Task: estimate the r2SCAN+D3(BJ)-ATM result for Li2NaTa3O9 (lithium sodium tantalum oxide) in P-3m1, No. 164.
Answer: lowest optical-branch frequency at the BZ center (negative for an imaginary mode) -125.2 cm-1, direction-averaged optical dielectric constant 4.586, mean long-wavelength refractive index 2.141 and birefringence (ne − no) -0.010

Q: What does r2SCAN+D3(BJ)-ATM give for the Rh-Cu-In compound RhCu2In in Cmmm, No. 65?
A: The near-Fermi-level density of states (DOS, window half-width ≈ 0.4 eV) is 0.270 states/eV per atom.

Task: estimate the WC result for HfNbTi2N2 (hafnium niobium titanium nitride) in Pm, No. 6 (on the lattice of HfZrTi2N2).
Answer: computed electronic band gap 0.0 eV

Q: What does GGA-PBEsol give for In4AlSb5 (indium aluminum antimonide) in Imm2, No. 44?
A: The E_form is -0.1 eV per atom.

Task: estimate the r²SCAN result for BaCaAuSb in F-43m (remark: without LO-TO splitting).
Answer: maximum zone-center phonon frequency (no LO-TO splitting) 129 cm-1

Q: What does optB86b-vdW give for the Ca-Pd-Zn-Hg compound Ca4Pd4ZnHg in C2/m, No. 12?
A: The near-Fermi-level density of states (DOS, window half-width ≈ 0.2 eV) is 0.425 states/eV per atom.

Q: What does HSE give for Ta4V2C3 (tantalum vanadium carbide) in P3m1, No. 156?
A: The computed electronic band gap is 0.0 eV.

Task: estimate the GGA-PBEsol result for the Nb-Cu-Au-Zn compound Nb3CuAu2Zn6 in Cmmm, No. 65.
Answer: longitudinal sound velocity vl (polycrystalline) 4.637 km s⁻¹, transverse wave speed cT in a polycrystalline solid 2.296 km s⁻¹ and Debye temperature from elastic constants 311.4 K

Q: What does DFT-LDA give for Mg2PdO4 (magnesium palladium oxide) in Cmmm, No. 65?
A: The harmonic mean of the directional hole effective masses is 1.802 mₑ, the Hill-averaged shear modulus GH is 78.05 GPa, the Hill Young's modulus EH is 194.1 GPa, the Voigt-Reuss-Hill Poisson ratio ν_VRH is 0.243 and the longitudinal sound velocity vl (polycrystalline) is 6.805 km s⁻¹.

Q: What does HISS give for Be2HgZnSe4 (beryllium mercury zinc selenide) in Cm, No. 8?
A: The computed minimum direct energy gap is 2.452 eV.

Q: What does HSE give for GeSi7 in I-42m, No. 121 (+2% biaxial strain in the (001) plane)?
A: The computed electronic band gap is 0.8 eV.

Q: What does optB86b-vdW give for the Zr-Nb-Al compound ZrNbAl4 in F-43m, No. 216?
A: The near-Fermi-level density of states (DOS, window half-width ≈ 0.2 eV) is 0.385 states/eV per atom, the Hill-averaged shear modulus GH is 93.33 GPa, the Hill Young's modulus EH is 225.9 GPa, the stiffness matrix element C11 is 262.3 GPa, the stiffness matrix element C12 is 63.73 GPa and the stiffness matrix element C44 is 89.57 GPa.

Task: estimate the GGA-PBEsol result for SnPbAuI7 (tin lead gold iodide) in P1, No. 1 (remark: doubtful).
Answer: direction-averaged optical dielectric constant 9.562 and mean long-wavelength refractive index 3.092

Task: estimate the HSE result for In2GaAlSb3As in P1, No. 1 (+1% biaxial strain in the (001) plane).
Answer: V/N 30 Å3/atom

Q: What does GGA-PBEsol give for CaZn3O4 in R-3m (remark: without LO-TO splitting)?
A: The maximum zone-center phonon frequency (no LO-TO splitting) is 538 cm-1.

Q: What does r2SCAN+D3(BJ) give for Mg2Zn2S3Te in Amm2 (-2.4% uniaxial strain along [010])?
A: The computed minimum direct energy gap is 1.617 eV.

Task: estimate the HSE result for Ta10PdPt in C2/m.
Answer: E_form -0.2 eV per atom

Q: What does PET-OMAD-S (machine-learned potential) give for the W-Sn compound WSn2 in I4/mcm, No. 140?
A: The lowest optical-branch frequency at the BZ center (negative for an imaginary mode) is 100.2 cm-1.

Q: What does HSE give for the Mg-Cu-Al compound MgCuAl in P-62m, No. 189?
A: The bulk elastic modulus is 75 GPa.

Task: estimate the PET-OMAD-S (machine-learned potential) result for Be4CdSSe4 in Imm2, No. 44.
Answer: bulk elastic modulus 71 GPa

Q: What does DFT-LDA give for Sr2MnI6 in P-31m (remark: doubtful)?
A: The harmonic mean of the directional hole effective masses is 1.281 mₑ.

Q: What does r²SCAN give for the Mg-Sr-Cu compound MgSrCu2 in P63/mmc, No. 194?
A: The near-Fermi-level density of states (DOS, window half-width ≈ 0.2 eV) is 0.443 states/eV per atom.

Task: estimate the HSE result for perovskite SrFeO3 (+4.5% uniaxial strain along [001], other dimensions held).
Answer: net spin moment 0.8 μB/atom
In experiments on unstrained SrFeO3 (Pm-3m), the saturation moment per atom is 0.7 μB (in a saturating field, 4 K, pulsed-field magnetization along [111]).

Task: estimate the mBEEF result for Co2NiAl in P4/mmm (-3% uniaxial strain along [110], other dimensions held).
Answer: net spin moment 0.7 μB/atom

Task: estimate the r²SCAN result for B11 TiAg (+3.6% shear strain between [100] and [001]).
Answer: near-Fermi-level density of states (DOS, window half-width ≈ 0.2 eV) 0.410 states/eV per atom, mean carrier speed at the Fermi energy 4.299 10⁵ m/s, total energy per atom referenced to zero strain 4.296 meV atom⁻¹ and shear stress 2.219 GPa

Task: estimate the HSE result for CaAg2GeSi in I4mm, No. 107.
Answer: near-Fermi-level density of states (DOS, window half-width ≈ 0.2 eV) 0.256 states/eV per atom

Task: estimate the HSE result for the Ti-Pt compound TiPt2 in Immm, No. 71.
Answer: computed electronic band gap 0.0 eV

Task: estimate the TASK result for MgIn2S4 (magnesium indium sulfide) in I-42m, No. 121 (remark: doubtful).
Answer: harmonic mean of the directional hole effective masses 0.759 mₑ

Q: What does r²SCAN give for the Y-Fe-Zn compound Y3Fe2Zn in P4/mmm, No. 123 (remark: doubtful: it relaxed to a cell whose proportions differ from the given one's by over 8%)?
A: The V/N is 22 Å3/atom.

Q: What does HSE06+D3 give for HSF in P212121 (remark: doubtful: two programs disagree under rVV10)?
A: The b is 6.096 Å.

Task: estimate the MACE-MPA-0 (machine-learned potential) result for CuPdP (copper palladium phosphide) in F-43m, No. 216.
Answer: lowest optical-branch frequency at the BZ center (negative for an imaginary mode) 120.5 cm-1

Q: What does PET-OMat-S (machine-learned potential) give for In4AlP4Sb in R3m, No. 160 (on the lattice of In4AlAs4Sb) (remark: without LO-TO splitting)?
A: The maximum zone-center phonon frequency (no LO-TO splitting) is 372 cm-1.